Simulation summary

## KBa7Bi2SbTe3 (No. 1)
r2SCAN+rVV10 results
V/N: 41 Å3/atom

## SO2 (Aea2)
r2SCAN+rVV10 results
V/N: 17 Å3/atom
expt.: volume = 18.45 Å³/atom (143 K, diffraction)

## MgSnSe3 (No. 70)
r2SCAN+rVV10 results
V/N: 25 Å3/atom

## LiMgAlSi3As6 (No. 4)
r2SCAN results
V/N: 22 Å3/atom

## Ba6Ga10Al2O23(O2) (No. 1)
r2SCAN results
V/N: 15 Å3/atom

## K2ZnSe2 (Ibam)
r2SCAN results
V/N: 29 Å3/atom

## VO2(OH)·H2O (No. 7)
r2SCAN+rVV10 results
V/N: 8 Å3/atom

## CsAlO2 (No. 227)
r2SCAN+rVV10 results
V/N: 17 Å3/atom
expt.: volume = 16.60 Å³/atom (diffraction)

## Cu2ScGaO4 (No. 15)
HSE06 results
V/N: 12 Å3/atom

## V2Ga5 (P4/mbm)
r2SCAN results
V/N: 15 Å3/atom
expt.: volume = 15.47 Å³/atom (diffraction)

## Mg3TeO6 (No. 206)
r2SCAN results
V/N: 11 Å3/atom

## Nb6BiTe (No. 200)
revTPSS results
V/N: 18 Å3/atom

## VWO5 (No. 85)
r2SCAN+U+rVV10 results
V/N: 13 Å3/atom

## Pd2B (No. 164)
r2SCAN results
V/N: 13 Å3/atom
expt.: Pd2B (Pnnm): volume = 12.47 Å³/atom (diffraction)

## Pt5In3 (Pbam)
r2SCAN results
V/N: 17 Å3/atom

## Gd8AgGa7O24 (No. 11)
r2SCAN results
V/N: 11 Å3/atom

## ReRuB3 (No. 186)
r2SCAN results
V/N: 10 Å3/atom

## Cu2GaAlO4 (No. 166)
r2SCAN results
V/N: 10 Å3/atom

## CrZn12 (Im-3), no spin
r2SCAN results
V/N: 15 Å3/atom

## NaPt4CdSi2 (I4/mmm)
r2SCAN results
V/N: 17 Å3/atom

## Sr11As6O2 (No. 115)
r2SCAN results
V/N: 29 Å3/atom

## Be2SeS (P3m1)
HSE06 results
V/N: 16 Å3/atom

## perovskite LaInO3
HSEsol results
V/N: 14 Å3/atom
expt.: volume = 13.97 Å³/atom (295 K, diffraction)

## Ca2Ag2InV3O12 (No. 9)
r2SCAN results
V/N: 14 Å3/atom